- Ta-Ni compound Ta5Ni (space group P2/m): EAM (force field) average volume per atom 16.9 Å^3/atom
- potassium thallium sulfide KTlS3 (space group Cmc2_1): GW (G0W0@HSE06) calculated direct gap E_g,dir 2.316 eV
- Co-Pt compound CoPt3 (space group C2/m), +3.6% biaxial strain in the (001) plane: hybrid DFT (HSE06) lowest optical phonon frequency at Γ (imaginary shown as negative) 74.19 cm^-1
- bismuth chromium fluoride BiCrF6 (space group R-3): PET-OMat-S (machine-learned potential) (remark: doubtful: it relaxed to a cell whose proportions differ from the given one's by over 8%) average volume per atom 17.0 Å^3/atom
- GaAl2P2As (space group I-4m2), +4.5% uniaxial strain along [110]: GFN1-xTB (tight binding) average volume per atom 22.1 Å^3/atom
- copper niobium vanadium oxide CuNbVO6 (space group P1): PBEsol+U magnetization M 0.11 Bohr magnetons per atom
- HfPtS3Te (space group P3m1): HSE06+D3(BJ) (remark: without LO-TO splitting) highest optical phonon frequency at Γ 333 cm^-1
- NbW3CN3 (space group P3m1): DFT (LDA) average volume per atom 10.2 Å^3/atom
- In-Cu-Sn compound InCu2Sn4 (space group R-3m): DFT (r2SCAN) density of electronic states g(E) within roughly 0.2 eV on either side of the Fermi level 0.364 states/eV per atom
- lanthanum bismuth gallium oxide LaBiGa2O6 (space group Imm2), on the lattice of LaBiAl2O6: DFT (r2SCAN) average nearest-neighbor distance 2.007 Å, ⟨d_NN⟩ (Ga site, 6-fold coordination) 1.935 Å
- TlHF2 (space group R-3m), +1% uniaxial strain along [0001], other dimensions held: DFT-PBEsol calculated direct gap E_g,dir 4.495 eV
- Ta-Nb-Re compound Ta2NbRe (space group Fm-3m): DFT-PBEsol calculated energy band gap 0.00 eV
- CuSnS3 (space group R-3): r2SCAN+D3(BJ) (remark: without LO-TO splitting) highest optical phonon frequency at Γ 352 cm^-1
- Mg-Zr-Fe compound MgZrFe4 (space group F-43m): r2SCAN+rVV10 ΔE_f -0.03 eV/atom
- Ti-Co-Ir-Al compound TiCoIrAl (space group Pmmm): LAK magnetization M 0.25 Bohr magnetons per atom
- ordered HgS0.6Te0.4 (space group R3m): r2SCAN+D3(BJ)-ATM (remark: doubtful: it includes the strain energy of another functional's geometry) ΔE_f -0.19 eV/atom
- Eu2SeTe (space group Pmmn): PET-OMat-S (machine-learned potential) G_Hill 26.10 GPa, Young's modulus (Voigt–Reuss–Hill average) 63.81 GPa, Poisson's ratio (Hill) 0.223, longitudinal wave speed c_L in a polycrystal 3.322 km/s, S-wave velocity of the polycrystalline material 1.985 km/s, Debye temperature derived from elastic moduli 206.0 K
- BaVN3 (space group Cmcm), at 4 GPa: PET-MAD-S 1.6 (machine-learned potential) average volume per atom 15.0 Å^3/atom
- Ti3Nb (space group Cmcm): DFT (r2SCAN) density of electronic states g(E) within roughly 0.2 eV on either side of the Fermi level 1.095 states/eV per atom
- yttrium tantalate (space group I4_1/amd): PET-MAD-S 1.6+D3(BJ) (machine-learned potential) average volume per atom 14.5 Å^3/atom [expt.: YTaO4 (P2/c): volume 12.25 Å³/atom (diffraction)]
- InSb3STe3Se2 (space group Cm): optB88-vdW (remark: doubtful: it includes the strain energy of another functional's geometry) ΔE_f -0.25 eV/atom
- Cu2In2STeSe2 (space group C2): DFT-PBEsol G_Hill 22.96 GPa, Young's modulus (Voigt–Reuss–Hill average) 61.34 GPa, ω_max(Γ) of the simulation cell 293.5 cm^-1, enthalpy of mixing ΔH_mix from the C2 end members Cu2In2SSe3 and Cu2In2STe3 4.153 meV per atom, Poisson's ratio (Hill) 0.336, longitudinal wave speed c_L in a polycrystal 4.027 km/s
- Cs2Au2HfSe3S (space group P1): rev-vdW-DF2 average volume per atom 30.2 Å^3/atom
- SnGe2O6 (space group Ima2): rigid-ion Morse (force field) (remark: doubtful: it relaxed to a cell whose proportions differ from the given one's by over 8%) lowest optical phonon frequency at Γ (imaginary shown as negative) -30.83 cm^-1
- Cd-Zn-Ga-Al compound CdZnGaAl2 (space group I4mm): DFT (r2SCAN) density of electronic states g(E) within roughly 0.2 eV on either side of the Fermi level 0.223 states/eV per atom, polarization-averaged intraband plasma energy 7.113 eV, free-carrier plasma energy in the ab plane 8.044 eV, free-carrier plasma energy in the c direction 4.731 eV, mean ρ_0 × λ over crystal directions 12.68 10⁻¹⁶ Ω m², in-plane ρλ product 9.916 10⁻¹⁶ Ω m²
- Hf3S5Se (space group Cm): DFT (r2SCAN) (remark: doubtful: it includes the strain energy of another functional's geometry) ΔE_f -1.78 eV/atom
- CuSiSO2 (space group Pmc2_1), at 1 GPa: PBEsol+D3 (remark: doubtful: the run may have ended in a false, metastable or unconverged electronic or spin state) largest atomic spin magnetic moment 0.000 μ_B
- Ag-La-Cu compound AgLaCu (space group P4/nmm): DFT (r2SCAN) (remark: doubtful) c-axis resistivity–mean free path product 22.15 10⁻¹⁶ Ω m²
- indium aluminum gallium nitride InAl4GaN6 (space group Cm): DFT (r2SCAN) avg. distance from Ga to its 4 NNs 1.975 Å, avg. distance from Al to its 4 NNs 1.893 Å
- manganese palladium copper germanide MnPdCuGe2 (space group I-4m2): LAK calculated energy band gap 0.00 eV
- ZrCoNiZn (space group F-43m), +1% uniaxial strain along [111]: DFT (r2SCAN) density of electronic states g(E) within roughly 0.2 eV on either side of the Fermi level 0.817 states/eV per atom, Fermi velocity averaged over the Fermi surface 3.076 10⁵ m/s, E_strained − E_unstrained 0.834 meV per atom, axial stress under uniaxial loading (tensile positive) 1.926 GPa
- ordered Sr2As0.5P0.5 (space group Cmcm): DFT (LDA) ΔE_f -0.90 eV/atom